Calculated properties

We ran GGA-PBEsol on BaRh₂GeAs (I4mm, No. 107) (biaxially strained by +3% in the (001) plane, cell otherwise fixed) and found that its lowest ω_opt(Γ) (< 0 if imaginary) is 71.18 1/cm. We ran HSE06+BSE on 2H-SnS2 (P-3m1) (+0.8% uniaxial strain along [11-20]) and found that its exciton binding energy (lowest direct state) is 0.316 eV. When SnPbSi₂O₈ (Cmmm, No. 65) is calculated with LMBJ, the harmonic mean of the directional hole effective masses is 1.797 m0. When ordered Ga₀.₇₅Al₀.₂₅N (P4̄3m, No. 215) (biaxially strained by +2.4% in the (001) plane, cell otherwise fixed) is calculated with r²SCAN, the elastic strain energy is 17.01 meV atom⁻¹ and the mean in-plane normal stress in the tension-positive convention is 9.709 GPa. We ran PET-OMAD-S+D3(BJ) (machine-learned potential) on cassiterite (SnO₂) (remark: without LO-TO splitting) and found that its highest optical phonon frequency at Γ is 741 1/cm. When it is measured, the highest zone-centre phonon is 782 cm⁻¹ (rutile, single crystal, B2g, Raman active). We ran DFT-LDA on ScPdCu (I4mm, No. 107) and found that its electronic DOS in a window of about ±0.2 eV centered on the Fermi energy is 0.616 states/eV per atom and its mean Fermi speed is 3.971 10⁵ m/s. We ran HSE on TaVPt₆ (Cmmm, No. 65) and found that its electronic DOS in a window of about ±0.4 eV centered on the Fermi energy is 0.438 states/eV per atom, its electron spin polarization in an energy window around E_F is 21.70 %, its polycrystalline shear modulus in the Voigt-Reuss-Hill approximation is 119.0 GPa, its Young's modulus E in the Hill approximation is 311.0 GPa, its highest zone-center phonon frequency of the computed cell is 216.0 1/cm and its largest local magnetic moment (spin contribution) is 1.829 μB. We ran vdW-DF3-opt2 on Sr₂SBr₂ (R3̄m, No. 166) (remark: without LO-TO splitting) and found that its highest optical phonon frequency at Γ is 228 1/cm. We ran r2SCAN+D3(BJ)-ATM+SOC on AlB2-type WB₂ (P6/mmm, No. 191) and found that its electronic DOS in a window of about ±0.4 eV centered on the Fermi energy is 0.416 states/eV per atom. When PdS₂Cl₆ (P1̄, No. 2) (P = 2 GPa) is calculated with DFT-LDA, the computed band gap is 1.44 eV. When ordered PtS₀.₆SeTe₀.₄ (P3m1, No. 156) (P = 8 GPa) is calculated with r2SCAN+rVV10, the volume per atom is 18.5 Å³/atom. When Sc₂FeRuIn₂ (Amm2, No. 38) ([100] axis strained uniaxially by +3.6%) is calculated with SOGGA (remark: without LO-TO splitting), the highest optical phonon frequency at Γ is 284 1/cm. We ran optB86b-vdW on ordered Mg₀.₄Zn₀.₆S (I4̄m2, No. 119) and found that its computed minimum vertical band gap is 2.483 eV. When Ti3TaN (Pm-3m) (on the lattice of Hf3TaN) is calculated with r²SCAN, the electronic DOS in a window of about ±0.2 eV centered on the Fermi energy is 0.598 states/eV per atom. When cubic BaF₂ (fluorite (C1) input geometry) is calculated with GGA-PBEsol, the volume per atom is 19.3 Å³/atom. Experimentally, BaF2 (Fm-3m) has a volume of 19.86 Å³/atom (diffraction). We ran r²SCAN on Rb₂BiSbO₄ (C2, No. 5) ([100] axis strained uniaxially by -3%) and found that its volume per atom is 21.0 Å³/atom. We ran HISS on Sr2Cd3O5 (Immm) (on the lattice of Sr2Zn3O5) (remark: doubtful) and found that its computed band gap is 1.39 eV. When RuAgCu2 (Pmm2) is calculated with r²SCAN, the resistivity ρ at 300 K is 14.5 μΩ-cm. We ran PET-OMat-S (machine-learned potential) on Cs₅AgO₂Te (P4/mmm, No. 123) and found that its lowest ω_opt(Γ) (< 0 if imaginary) is 29.71 1/cm. We ran r²SCAN on BePbZn₂S₄ (I4̄2m, No. 121) and found that its formation enthalpy is -0.83 eV/atom. We ran GGA-PBEsol on TaIrSi (F4̄3m, No. 216) and found that its static dielectric constant is 25.3. When ordered Cd₀.₂₅Mg₀.₇₅Se₀.₂₅Te₀.₇₅ (P3m1, No. 156) is calculated with GGA-PBEsol, the second-order elastic constant C13 is 28.21 GPa, the second-order elastic constant C33 is 59.55 GPa, the second-order elastic constant C44 is 10.88 GPa, the ν_VRH is 0.358, the longitudinal acoustic velocity (polycrystalline average) is 3.620 km s⁻¹ and the polycrystalline transverse sound velocity is 1.702 km s⁻¹. When YAgS₂ (P4̄2₁m, No. 113) is calculated with evGW0@r2SCAN, the computed minimum vertical band gap is 2.389 eV. When Ga₂AlN₂As (P3m1, No. 156) (P = 6 GPa) is calculated with DFT-LDA, the volume per atom is 13.4 Å³/atom. When KAcPb₂Se₄ (I4/mmm, No. 139) is calculated with SevenNet-l3i5 (machine-learned potential), the lowest ω_opt(Γ) (< 0 if imaginary) is -39.94 1/cm. We ran r²SCAN on TiHf4 (R-3m) and found that its electronic DOS in a window of about ±0.2 eV centered on the Fermi energy is 0.863 states/eV per atom, its electron spin polarization in an energy window around E_F is -5.32 % and its largest local magnetic moment (spin contribution) is 1.713 μB. We ran r²SCAN on Ba₃SrNb₂O₉ (P3̄m1, No. 164) ([112̄0] axis strained uniaxially by +3%) and found that its computed band gap is 3.33 eV. When TiZrCN (R3m) is calculated with MACE-MPA-0 (machine-learned potential), the volume per atom is 11.3 Å³/atom. When Te (P3₁21, No. 152) (P = 0.5 GPa) is calculated with GGA-PBEsol, the incompressibility is 40 GPa. In the lab, Te (P3121) at ambient pressure shows a bulk modulus of 23.3 GPa (298 K). We ran GGA-PBEsol on In₃Ga₃As₄Sb₂ (P3m1, No. 156) (remark: without LO-TO splitting) and found that its highest optical phonon frequency at Γ is 251 1/cm. When ordered In₀.₅Ga₀.₅Se (P3m1, No. 156) (P = 2 GPa) is calculated with HSE06+D3, the lowest ω_opt(Γ) (< 0 if imaginary) is 22.49 1/cm. When IrSnSe4 (C2/m) is calculated with rVV10, the lowest ω_opt(Γ) (< 0 if imaginary) is 58.01 1/cm.